Computed values

Calculations on Ni₂W (space group Cmcm) with DFT-PBEsol yield a formation energy of -0.1 eV per atom.
Calculations on kesterite SnCu₂BeS₄ with SevenNet-0 (machine-learned potential) yield a formation energy of -0.5 eV per atom.
With DFT-r2SCAN, we obtain for La₂Ba₂O₂Se₂S (space group C2/m) a formation energy of -2.8 eV per atom.
With DFT (LDA), we obtain for PbBi2S4 (space group R-3m) a formation energy of -0.5 eV per atom.
With PET-OMat-S (machine-learned potential), we obtain for AlNi₂Sc (space group P4/mmm) a formation energy of -0.5 eV per atom.
With PET-OMat-S (machine-learned potential), we obtain for BaMg2S3 (space group Immm) a formation energy of -1.6 eV per atom.
Calculations on InAg₃Mg₄ (space group P4/mmm) with DFT-HSE06 yield a formation energy of -0.2 eV per atom.
Calculations on MoTa₂ZrSi₂ (space group Cm) with DFT-PBEsol yield a formation energy of -0.6 eV per atom.
With DFT-HSE06, we obtain for Hf3ZrC4 (space group P-6m2) (remark: doubtful: it includes the strain energy of another functional's geometry) a formation energy of -0.8 eV per atom.
With OFR2, we obtain for PdFe₄V (space group F4̄3m) (remark: doubtful) a formation energy of -0.1 eV per atom.
With DFT-r2SCAN, we obtain for LuKFr₂I₆ (space group Fm3̄m) a formation energy of -1.8 eV per atom.
With WC, we obtain for Pb3Zn2S2Te3 (space group Cm) (remark: doubtful: it includes the strain energy of another functional's geometry) a formation energy of -0.3 eV per atom.
Calculations on Y3Pd2Ga (space group P4/mmm) with PET-OMat-S (machine-learned potential) yield a formation energy of -0.8 eV per atom.
Calculations on Zr₂As (space group P6̄2m) with LAK yield a formation energy of -0.9 eV per atom.
With DFT (LDA), we obtain for PbSi₅ (space group Imm2) (remark: doubtful: it includes the strain energy of another functional's geometry) a formation energy of 0.2 eV per atom.
With DFT-r2SCAN, we obtain for Zn2CoSn (space group P63/mmc) a formation energy of 0.1 eV per atom.
With MACE-MPA-0 (machine-learned potential), we obtain for MgCs₂C₂O₆ (space group R3̄m) a formation energy of -2.0 eV per atom.
Calculations on Al₂Sc₆O (space group Fm3̄m) with SevenNet-0 (machine-learned potential) yield a formation energy of -1.0 eV per atom.
With OFR2, we obtain for PtGeSi (space group Imm2) a formation energy of 0.0 eV per atom.
With DFT-PBEsol, we obtain for Al₂CuIrMo₂ (space group F222) a formation energy of -0.2 eV per atom.
With mBEEF, we obtain for ScAsO4 (space group I41/a) a formation energy of -2.5 eV per atom.
As measured, CdCsCl3 (6-layer polytype, P63/mmc) has a formation enthalpy of -873 kJ/mol (powder, 298.1 K, solution calorimetry). With DFT-r2SCAN, we obtain for CdCsCl₃ (space group P6₃/mmc) a formation energy of -1.8 eV per atom.
Calculations on WTaAl2 (space group Cmmm) with MS1 yield a formation energy of -0.1 eV per atom.
Calculations on BiLuSrBaO₆ (space group F4̄3m) with DFT-PBEsol yield a formation energy of -2.5 eV per atom.